## BP (P63/mmc, No. 194), -0.5% strain applied along the [1-100] axis
rev-vdW-DF2 results
atomic volume: 16 Å³/atom
experiment: unstrained BP (F-43m): volume = 11.77 Å³/atom (diffraction)

## Ca2Sn (P63/mmc, No. 194)
PBE results
E_f: -0.7 eV per atom

## Sc3Ga2AlN6 (Cm, No. 8), (100)-plane biaxial strain: +1.6%
SevenNet-l3i5 (machine-learned potential) results
elastic strain energy: 6.126 meV atom⁻¹
average in-plane stress (σ_xx + σ_yy)/2 (tensile > 0): 4.806 GPa

## KFeTe2 (C2/c, No. 15)
PBE results
maximum local spin moment: 2.891 μB

## Ti3Nb2N5 (R-3m, No. 166)
PBEsol results
remark: without LO-TO splitting
highest optical phonon frequency at Γ: 601 cm^-1

## SrEuTi2O6 (Fm-3m, No. 225), P = 9 GPa
PBEsol results
magnetic moment per atom: 0.7 Bohr magnetons per atom

## Hf4Zr4C3N5 (Cm, No. 8), applied [100]–[010] shear of +5.4%
PBEsol results
calculated energy gap: 0.0 eV

## Nb2O5 (P21/m)
CHGNet 0.3.0+D3(BJ) (machine-learned potential) results
remark: without LO-TO splitting
highest optical phonon frequency at Γ: 916 cm^-1
experiment: Nb2O5 (H, P2/m): highest zone-centre phonon = 995 cm⁻¹ (298 K)